DFT results

r2SCAN+U+rVV10 predicts that tetragonal Co2O3 (space group I-4m2, tetragonal) has an E_exf of 32.0 meV Å⁻².

r2SCAN+U predicts that trigonal Rb2GeTe3O12 (space group P-31m, trigonal) (spin polarisation off) has a ΔHf of -1.5 eV per atom.

r2SCAN meta-GGA gives hexagonal Fe2Pd (space group P6_3/mmc, hexagonal) a net spin moment of 2.0 μB/atom.

r2SCAN+D4 predicts that the cubic ErCl2 (111) surface (space group F-43m, cubic) has an E_surf of 0.5 J/m2.

r2SCAN meta-GGA gives tetragonal Y4Ir3 (space group I4/mmm, tetragonal) a ΔHf of -0.8 eV per atom.

r2SCAN meta-GGA predicts that monoclinic BaHf12S8 (space group P2_1/m, monoclinic) has a surface energy of the most stable facet and termination of 0.72 J/m2.

r2SCAN+rVV10 gives orthorhombic CsRbAgTeBr (space group Cmc2_1, orthorhombic) a volume of 39 Å3/atom.

HSE06 hybrid DFT predicts that hexagonal ZrCl2 (space group P6_3/mmc, hexagonal) has a calculated electronic band gap of 1.4 eV.

Experimentally, Ir0.5Pt0.5 (fcc solid solution, Fm-3m) has a bulk modulus of 321 GPa (300 K, synchrotron XRD in diamond anvil cell). r2SCAN meta-GGA gives tetragonal IrPt (space group P4/nmm, tetragonal) a bulk modulus K of 315 GPa.

When LiTaO3 (R3c) is measured, the volume is 10.57 Å³/atom (293 K, diffraction). r2SCAN meta-GGA predicts that ilmenite-type LiTaO3 (space group R-3) has a volume of 11 Å3/atom.

r2SCAN meta-GGA predicts that rhombohedral Hg2InNbO6 (space group R-3, rhombohedral) has a density ρ of 9.13 g/cm^3, a ΔE vs. competing phases of 72 meV per atom and a cohesive energy of 4.28 eV per atom.

r2SCAN+rVV10 gives orthorhombic Mg6Cd2S7Cl2 (space group Immm, orthorhombic) a net spin moment of 0.0 μB/atom.